DFT results

Q: What does r2SCAN give for Pd₂Cu₇ (P3̄1m, #162)?
A: The ΔH_f is 0.0 eV atom⁻¹.

Task: estimate the r2SCAN result for CsICl₆ (R3̄m, #166).
Answer: ΔH_f -0.8 eV atom⁻¹

Q: What does PBEsol give for In₂Al₃P₃Sb₂ (R3m, #160)?
A: The ΔH_f is -0.2 eV atom⁻¹.

Q: What does TM give for B₄NP₂As (Cm, #8) (remark: doubtful: it includes the strain energy of another functional's geometry)?
A: The ΔH_f is -0.1 eV atom⁻¹.

Q: What does r2SCAN give for Sr3AsSb (Pmmn)?
A: The ΔH_f is -1.3 eV atom⁻¹.

Q: What does HSE06+D3(BJ) give for a nanosheet of Sb₆S₄Te₅ (Cm, #8) (number of layers: 1) (remark: doubtful: it includes the strain energy of another functional's geometry)?
A: The ΔH_f is -0.1 eV atom⁻¹.

Task: estimate the HSE06 result for MgAlGaO₄ (Imma, #74).
Answer: ΔH_f -2.7 eV atom⁻¹

Q: What does PBEsol give for NaCuTiF₆ (P312, #149)?
A: The ΔH_f is -2.7 eV atom⁻¹.

Task: estimate the BEEF-vdW result for Sc4Ni6SnGe3 (Pm).
Answer: ΔH_f -0.6 eV atom⁻¹

Q: What does MS-PBEl give for Pd₂SeS₃ (P2₁, #4) (remark: doubtful: it includes the strain energy of another functional's geometry)?
A: The ΔH_f is -0.2 eV atom⁻¹.

Q: What does r2SCAN give for Hf5TiC2N4 (C2/m)?
A: The ΔH_f is -1.8 eV atom⁻¹.

Task: estimate the PBEsol result for Cs₃RbPb₄Br₁₂ (Im3̄m, #229).
Answer: ΔH_f -1.4 eV atom⁻¹

Task: estimate the r2SCAN+SOC result for Pt₃CuAl₆ (P3m1, #156) (remark: doubtful: it includes the strain energy of another functional's geometry).
Answer: ΔH_f -0.9 eV atom⁻¹

Task: estimate the r2SCAN+D3(BJ) result for a nanosheet of Cu₂SnCl₆ (R3, #146) (number of layers: 1).
Answer: ΔH_f -0.9 eV atom⁻¹

Q: What does PBEsol give for CoRhPtAl₄ (C2/m, #12)?
A: The ΔH_f is -0.8 eV atom⁻¹.

Q: What does PET-OMAD-S (machine-learned potential) give for Pd₄Ag₅ (I4/mmm, #139)?
A: The ΔH_f is 0.0 eV atom⁻¹.

Task: estimate the PBEsol result for CsZnI₃ (C2/m, #12).
Answer: ΔH_f -1.2 eV atom⁻¹

Q: What does HSE06 give for Cs₂PdTeSe (Pmc2₁, #26)?
A: The ΔH_f is -1.0 eV atom⁻¹.

Q: What does PBEsol give for OsAl (Pm3̄m, #221)?
A: The ΔH_f is -0.4 eV atom⁻¹.
Experiment gives OsAl (Pm-3m) a formation enthalpy of -77 kJ/mol (powder, direct synthesis calorimetry).

Q: What does SCAN+rVV10 give for Sr₄Sb₂N (I4/mmm, #139) (remark: doubtful: it includes the strain energy of another functional's geometry)?
A: The ΔH_f is -1.1 eV atom⁻¹.

Q: What does optB88-vdW give for SrPd2As2P2 (Immm)?
A: The ΔH_f is -0.5 eV atom⁻¹.

Task: estimate the LDA result for a nanosheet of Cu₂TeCl₆ (R3̄, #148) (number of layers: 1) (remark: doubtful: it includes the strain energy of another functional's geometry).
Answer: ΔH_f -0.6 eV atom⁻¹

Q: What does PET-OMat-S (machine-learned potential) give for NiAgCu2In2 (P3m1)?
A: The ΔH_f is 0.0 eV atom⁻¹.

Q: What does PET-OMat-S (machine-learned potential) give for MgLaNi₂Ga₂ (P3̄m1, #164)?
A: The ΔH_f is -0.5 eV atom⁻¹.

Q: What does HSE06 give for YbHg₂ (P6/mmm, #191) (remark: doubtful: it includes the strain energy of another functional's geometry)?
A: The ΔH_f is -0.5 eV atom⁻¹.

Task: estimate the r2SCAN result for Bi₁₂SnO₂₀ (I23, #197).
Answer: ΔH_f -1.3 eV atom⁻¹

Q: What does PBEsol give for V₅Mn₆Ge (Cmmm, #65)?
A: The ΔH_f is -0.3 eV atom⁻¹.

Task: estimate the PBEsol result for CsLiPbSe₂ (C2/m, #12).
Answer: ΔH_f -0.9 eV atom⁻¹

Task: estimate the PET-OMat-S (machine-learned potential) result for YScSi (I4/mmm).
Answer: ΔH_f -0.7 eV atom⁻¹

Task: estimate the PBEsol result for Mg₂CoAs₂O₈ (P1̄, #2).
Answer: ΔH_f -1.7 eV atom⁻¹

Task: estimate the optPBE-vdW result for Pd2Cu9Au3 (I4/mmm) (remark: doubtful: it includes the strain energy of another functional's geometry).
Answer: ΔH_f 0.0 eV atom⁻¹

Task: estimate the r2SCAN result for MgPdAuZn₅ (C2/m, #12).
Answer: ΔH_f -0.3 eV atom⁻¹